hybrid DFT (HSE06) gives a neutral Ra vacancy in Ra$_{2}$FeTaO$_{6}$ (Fm$\bar{3}$m) (40-atom host supercell) (remark: not the ground state) a calculated widest gap near the Fermi level of 2.583 eV, a calculated gap between filled and empty levels of 0.000 eV, a net spin moment of the cell of 18 μB and a largest spin moment on one atom of 4.041 μB.

DD-RSH-CAM gives YSc5InN7 (Cm) a calculated widest gap near the Fermi level of 1.772 eV and a calculated gap between filled and empty levels of 1.772 eV.

hybrid DFT (HSE06) gives a neutral As vacancy (site 4 of 5) in Al$_{7}$P$_{2}$As$_{5}$ (Cm) (42-atom host supercell) a calculated widest gap near the Fermi level of 0.860 eV, a calculated gap between filled and empty levels of 0.635 eV, a net spin moment of the cell of 1 μB and a largest spin moment on one atom of 0.091 μB.

DFT (r2SCAN) gives Ag substituting for Zn in Cu2ZnSnS4 (I-4) (1 in 4) a calculated widest gap near the Fermi level of 0.454 eV and a calculated gap between filled and empty levels of 0.000 eV.

DFT (PBEsol) gives KHgC3N3S3 (P21/m) a calculated widest gap near the Fermi level of 2.048 eV and a calculated gap between filled and empty levels of 2.048 eV.

HSE06+D3(BJ) gives As at the Se position in Sb$_{2}$S$_{2}$Se (R3m) (substituted fraction x = 1/7) a calculated widest gap near the Fermi level of 0.584 eV and a calculated gap between filled and empty levels of 0.000 eV. Measurements on Sb2S2Se (alloy, Pnma) find a band gap of 1.42 eV (film, optical transmission).

hybrid DFT (HSE06) predicts that a neutral Zn vacancy in SrZnC$_{2}$N$_{4}$ (P2$_{1}$/m) (32-atom host supercell) has a calculated widest gap near the Fermi level of 3.386 eV, a calculated gap between filled and empty levels of 0.441 eV, a net spin moment of the cell of 2 μB and a largest spin moment on one atom of 0.161 μB.

HISS predicts that a neutral As vacancy (site 1 of 5) in InGa$_{2}$B$_{2}$As$_{5}$ (Cm) (30-atom host supercell) has a calculated widest gap near the Fermi level of 0.520 eV, a calculated gap between filled and empty levels of 0.520 eV, a net spin moment of the cell of 1 μB and a largest spin moment on one atom of 0.445 μB.

RS-DDH gives Al$_{8}$As$_{7}$Sb (Cm) a calculated widest gap near the Fermi level of 1.673 eV and a calculated gap between filled and empty levels of 1.673 eV.

DD-RSH-CAM gives neutral As on the Al site (site 1 of 5) in GaAl$_{5}$As$_{5}$Sb (P3m1) (48-atom host supercell) a calculated widest gap near the Fermi level of 0.541 eV, a calculated gap between filled and empty levels of 0.541 eV, a net spin moment of the cell of 0.000 μB and a largest spin moment on one atom of 0.000 μB.

RS-DDH predicts that Cd substituting for Ga in Ga2Ti2O7 (P21/c) (1 in 8) (remark: doubtful) has a calculated widest gap near the Fermi level of 3.086 eV.

evGW0@r²SCAN predicts that Cl at the F position (7-fold site) in SrAg$_{6}$F$_{8}$ (R$\bar{3}$) (substituted fraction x = 1/24) has a calculated widest gap near the Fermi level of 2.923 eV and a calculated gap between filled and empty levels of 2.923 eV.

hybrid DFT (HSE06) predicts that Ga at the Si position (site 6 of 8) in GeSi$_{11}$ (Fmm2) (substituted fraction x = 1/33) has a calculated widest gap near the Fermi level of 0.656 eV and a calculated gap between filled and empty levels of 0.000 eV.

evGW0@r²SCAN gives Na at the Sc position in scheelite-type ScVO$_{4}$ (I4$_{1}$/a) (substituted fraction x = 1/4) a calculated widest gap near the Fermi level of 2.304 eV and a calculated gap between filled and empty levels of 1.567 eV. In the lab, undoped ScVO4 (I41/amd) shows an optical gap of 3.49 eV (77 K, lowest band of the luminescence excitation spectrum).

MS0 gives a neutral In vacancy in In$_{2}$PbMnCl$_{6}$ (R$\bar{3}$) (30-atom host supercell) a calculated widest gap near the Fermi level of 2.338 eV and a calculated gap between filled and empty levels of 0.000 eV.

DFT (PBEsol) gives a neutral Cd vacancy (site 2 of 3) in MgCd3Se4 (P3m1) (32-atom cell) (remark: doubtful: the moment doesn't fit the electron count, so bands are partly filled on this k-mesh) a calculated widest gap near the Fermi level of 0.967 eV and a calculated gap between filled and empty levels of 0.000 eV.

hybrid DFT (HSE06) gives neutral interstitial H in Ca$_{4}$NBiSe (Cmcm) (28-atom host supercell) a calculated widest gap near the Fermi level of 1.554 eV and a calculated gap between filled and empty levels of 0.000 eV.

DFT-LDA gives a neutral Cs vacancy in Cs3PS3 (R3m) (28-atom cell) a calculated widest gap near the Fermi level of 1.731 eV and a calculated gap between filled and empty levels of 0.281 eV.

hybrid DFT (HSE06) predicts that As$_{2}$S$_{5}$ (Fdd2) has a calculated widest gap near the Fermi level of 3.103 eV and a calculated gap between filled and empty levels of 3.103 eV. Experimentally, As2S5 (amorphous) has an optical gap of 2.2 eV (optical absorption edge).

r²SCAN0+SOC gives Bi at the Sb position in In$_{4}$GaP$_{3}$Sb$_{2}$ (F222) (substituted fraction x = 1/6) a calculated widest gap near the Fermi level of 1.053 eV and a calculated gap between filled and empty levels of 1.053 eV.

DD-r²SCANH gives Cd$_{2}$SnSe$_{4}$ (I$\bar{4}$) a calculated widest gap near the Fermi level of 2.102 eV and a calculated gap between filled and empty levels of 2.102 eV.

hybrid DFT (HSE06) gives AgCl (R3m) a calculated widest gap near the Fermi level of 2.718 eV and a calculated gap between filled and empty levels of 2.718 eV. Measurements on AgCl (Fm-3m) find a band gap of 3.2 eV (indirect).

DFT (r2SCAN) gives Pb at the Y position in YScCu$_{2}$O$_{2}$Se$_{2}$ (P4mm) (substituted fraction x = 1/4) a calculated widest gap near the Fermi level of 1.343 eV and a calculated gap between filled and empty levels of 0.000 eV.

r²SCAN+D3(BJ) gives Se substituting for O in AsOF (P21) (12.5% Se) a calculated widest gap near the Fermi level of 3.825 eV and a calculated gap between filled and empty levels of 3.825 eV.